DFT results

Task: estimate the LDA result for the (001) face of karrooite (MgO5Ti2) (10.1 Å slab).
Answer: conduction band minimum below the vacuum level 4.4 eV

Task: estimate the PET-OMat-S (machine-learned potential) result for CSeTa2 (Imm2).
Answer: average volume per atom 15 Å³/atom

Q: What does GGA-PBEsol give for Cu substituting for Co (site 1 of 2) in IrCo2NiAl4 (Pmmm) (25% Cu)?
A: The unit-cell edge length a is 2.900 Å, the lattice constant b is 5.821 Å, the c is 5.766 Å, the average of the 8 shortest interatomic distances from the doping site is 2.485 Å and the relative change in mean atomic volume is 1.554 %.

Task: estimate the r²SCAN result for AuMg5(10-10) (R32) (6.2 Å slab) (remark: doubtful: it includes the strain energy of another functional's geometry).
Answer: surface energy 0.8 J/m^2

Task: estimate the PBEsol+D3(BJ) result for a sheet of Bi2OS2.
Answer: conduction band minimum below the vacuum level 3.4 eV

In the lab, F4Pt (Fdd2) shows a formation enthalpy of -681.2 kJ/mol, or -1.412 eV per atom (at 298 K, by solution calorimetry).
Q: What does AM05 give for F4Pt (Fdd2) (remark: doubtful: it includes the strain energy of another functional's geometry)?
A: The ΔH_f is -1.2 eV/atom.

Q: What does GGA-PBE give for the (10-11) surface of C (R-3) (7.1 Å film, hydrogen-capped)?
A: The conduction band minimum below the vacuum level is 0.4 eV.

Task: estimate the LDA result for Ni3Pd2(001) (C2/m) (10.9 Å slab).
Answer: DOS near E_F (about ±0.2 eV) 1.574 states/eV per atom, DOS spin polarization near E_F -74.61 % and largest single-site spin moment (m_max) 0.794 μ_B